First-principles data

According to N12, GeCu2O4 (C2/c) (-1.5% biaxial strain in the (110) plane) has a maximum local spin moment of 0.534 μ_B. Experimentally, unstrained GeCu2O4 (I41/amd) has an ordered moment of 0.89 μB (for Cu, 2 K, neutron powder diffraction). According to LDA, palladous bromide (PdBr2) (Pa-3) has a DOS near EF (about ±0.4 eV) of 0.603 states/eV per atom, an arithmetic mean of the Voigt and Reuss shear moduli of 18.24 GPa, a Young's modulus E in the Hill approximation of 51.17 GPa, a C11 of 107.9 GPa, a C12 of 77.93 GPa and a C44 of 20.80 GPa. At the r²SCAN+rVV10 level, Sn2MgO3 (tin magnesium oxide) (P21/m) shows a crystal density of 4.939 g/cc, a mean nearest-neighbour distance of 2.077 angstrom, a lattice parameter a of 6.026 angstrom, a b-axis length of 3.922 angstrom, a lattice constant c of 8.876 angstrom and a lattice parameter β (conventional cell) of 96.82 °. At the r2SCAN level, PbN3Br (P21/m) (remark: doubtful) shows a direction-averaged hole mass mh (harmonic mean) of 1.233 m₀. At the HSE06+D3(BJ) level, C20H16Br4FeS8Se8 (P-1) (-0.5% uniaxial strain along [010]) shows a magnetic moment per atom of 0.09 μ_B/atom. At the BEEF-vdW level, InBPSb (P3m1) shows a volume of 22.5 A^3/atom. At the HSE06 level, Ca6LiNa2N3S3 (C2/m) shows a calculated band-gap energy of 2.05 eV. According to PET-OMAD-S (machine-learned potential), Lu3CP (Cmcm) has a lowest Γ-point phonon frequency excluding acoustic modes (imaginary reported as negative) of 74.75 cm⁻¹. According to r²SCAN+SOC, OsRuFe2P4 (osmium ruthenium iron phosphide) (Pm) (remark: doubtful: the run may have ended in a false, metastable or unconverged electronic or spin state) has a magnetic moment per atom of 0.11 μ_B/atom. According to SevenNet-0 (machine-learned potential), Nb6TiC2N5 (Imm2) has a volume of 11.0 A^3/atom. At the vdW-DF-cx level, Ti8CdCu3 intermetallic (C2/m) (-1.2% uniaxial strain along [001]) shows a DOS near EF (about ±0.4 eV) of 0.873 states/eV per atom. At the evGW0@PBEsol level, C8H4N2Se2 (P21/c) shows a calculated lowest direct bandgap of 4.983 eV. According to PBEsol+SOC, PdMnSeS3 (Cm) (+1.6% uniaxial strain along [010]) has a magnetic moment per atom of 0.46 μ_B/atom. According to PBEsol, Li3CeSb2 (lithium cerium antimonide) (P-3m1) (+3.6% shear strain between [11-20] and [1-100]) has a mean nearest-neighbour distance of 2.783 angstrom, a minimum first-shell coordination distance d_min of Li of 2.687 angstrom and a distance from lithium to the furthest atom in its first coordination sphere of 3.207 angstrom. According to r2SCAN, In4AlGa5As8Bi2 (C2) (+1.5% shear strain between [010] and [100]) has a mean nearest-neighbour distance of 2.541 angstrom, a minimum first-shell coordination distance d_min of As of 2.485 angstrom and a distance from arsenic to the furthest atom in its first coordination sphere of 2.645 angstrom. At the BLYP level, Zr2InSe4 (zirconium indium selenide) (P2/m) shows a DOS near EF (about ±0.2 eV) of 0.407 states/eV per atom. According to Stillinger-Weber (force field), CdHg3Zn3Te7 (cadmium mercury zinc telluride) (R3m) (+1.2% biaxial strain in the (0001) plane) has a ΔE vs. the undeformed cell of 2.426 meV per atom and an avg. in-plane stress (+ = tension) of 1.018 GPa. At the rev-vdW-DF2 level, hafnium nitride iodide (HfNI) (P4/nmm) shows a crystal density of 8.178 g/cc, a mean nearest-neighbour distance of 2.515 angstrom, a lattice parameter a of 3.762 angstrom, a lattice constant c of 9.166 angstrom and a ⟨dNN⟩ (Hf site, 4-fold coordination) of 2.112 angstrom. According to HSE06, CdLi2SiS4 (I-42m) has a calculated band-gap energy of 3.72 eV. As measured, CdLi2SiS4 (Pmn21) has a band gap of 3.76 eV. According to r2SCAN, ScRh4Al3 (R-3m) has a DOS near EF (about ±0.2 eV) of 0.244 states/eV per atom, an arithmetic mean of the Voigt and Reuss shear moduli of 100.0 GPa, a Young's modulus E in the Hill approximation of 256.1 GPa, a C11 of 328.4 GPa, a C12 of 127.1 GPa and a C13 of 128.7 GPa. At the PBEsol level, Hf3ZrO8 (hafnium zirconium oxide) (I-42m) (+2% biaxial strain in the (001) plane) shows a mean clamped-ion dielectric constant of 5.309, a directionally averaged long-wavelength refractive index of 2.304 and a refractive index difference ne − no of -0.162. At the PBEsol level, Ag7Ga (Pmmm) shows a lowest Γ-point phonon frequency excluding acoustic modes (imaginary reported as negative) of 52.37 cm⁻¹. At the r2SCAN level, W2MoCo3 intermetallic (Pmm2) (+1.2% biaxial strain in the (010) plane) shows a lattice parameter a of 2.703 angstrom, a b-axis length of 3.476 angstrom, a lattice constant c of 8.338 angstrom, a crystal density of 13.57 g/cc, a mean nearest-neighbour distance of 2.550 angstrom and a minimum first-shell coordination distance d_min of Mo of 2.608 angstrom. At the r2SCAN level, HfWO4 (hafnium tungsten oxide) (P4/nmm) (+2% biaxial strain in the (001) plane) shows a DOS near EF (about ±0.4 eV) of 0.639 states/eV per atom, a ΔE vs. the undeformed cell of 16.79 meV per atom and an avg. in-plane stress (+ = tension) of 13.41 GPa. At the MACE-MPA-0 (machine-learned potential) level, Ta3Ag2 intermetallic (I4/mmm) shows a C44 of 67.80 GPa, a ν_VRH of 0.354, a longitudinal sound velocity vl (polycrystalline) of 3.490 km/s, a transverse wave speed cT in a polycrystalline solid of 1.659 km/s and an elastic Debye temperature θD of 212.3 K. At the rVV10 level, CdAsI (P21/m) (-3% biaxial strain in the (001) plane) shows a volume of 33.9 A^3/atom. At the MEAM (force field) level, MnFe4Ni3 (Pmm2) shows a volume of 11.7 A^3/atom. According to PBEsol, Mn2FePd9 intermetallic (P-3m1) (on the lattice of Mn2FeNi9) has a magnetic moment per atom of 0.98 μ_B/atom. At the optB88-vdW level, InGaMgO4 (indium gallium magnesium oxide) (R3m) (+1.6% biaxial strain in the (0001) plane, other dimensions held) shows a ΔE vs. the undeformed cell of 6.506 meV per atom and an avg. in-plane stress (+ = tension) of 5.064 GPa. At the PET-OMAD-S (machine-learned potential) level, Cs4CdSc2Cl12 (R-3m) (remark: without LO-TO splitting) shows a top zone-centre optical mode of 358 cm⁻¹. According to HSE06+D3(BJ), Hf2SnS4Se2 (P-3m1) has a calculated band-gap energy of 1.21 eV. According to PET-OMat-S (machine-learned potential), Zn5Mg2Se2Te5 (R3m) (remark: without LO-TO splitting) has a top zone-centre optical mode of 305 cm⁻¹.